DFT results

PET-MAD-S 1.6 (machine-learned potential) gives cubic BaZrO₃ (uniaxial strain ∥ [111]: -2.4%) (remark: without LO-TO splitting) a highest-frequency Γ mode without LO–TO splitting of 505 cm⁻¹. In the lab, unstrained BaZrO3 (cubic perovskite, Pm-3m) shows a highest zone-centre phonon of 516 cm⁻¹ (single crystal, infrared reflectivity with Kramers-Kronig analysis).

revPBE gives ZrMoN₂ (P4/mmm) (in the unit cell of ZrTiN₂) a calculated bandgap of 0.00 eV.

PBE predicts that Mo₄MnSi₃ (I4/mcm) has a highest spin moment of any atom of 2.010 Bohr magnetons.

PBEsol gives TaSi₄C₅ (P3m1) a formation energy from the elements of -0.10 eV atom⁻¹.

r2SCAN predicts that PdCoGe₄ (R3̄m) (P = 10 GPa) has a volume per atom of 15.2 Å^3/atom.

r2SCAN predicts that InNi2Sb (P-6m2) has a DOS near E_F (about ±0.2 eV) of 0.540 states/eV per atom and a ⟨v_F⟩ of 6.323 10⁵ m/s.

r2SCAN+rVV10 predicts that Hf₃ZrO₈ (Amm2) (uniaxial strain ∥ [100]: -1.6%) has a CBM effective mass of 0.90 m_e.

PBE gives Ti3C2 (R3m) (+1% biaxial strain in the (0001) plane) a calculated bandgap of 0.00 eV.

PBE gives Sn₃SiO₈ (Cmmm) (P = 10 GPa) a longest Sn–neighbour distance in the first coordination sphere of 2.083 Å and a relative volume change of -4.537 %.

PBE gives Ga2AlAsSb2 (Imm2) a lattice parameter along the a axis of 4.286 Å, a b of 4.296 Å, a c of 18.16 Å, a density of 4.816 g/cm³ and a ⟨d_NN⟩ of 2.604 Å.

LDA predicts that InBNSb (P3m1) has a volume per atom of 16.1 Å^3/atom.

LDA (VWN) predicts that NaBaZrTaO₆ (F4̄3m) has a CBM effective mass of 0.45 m_e.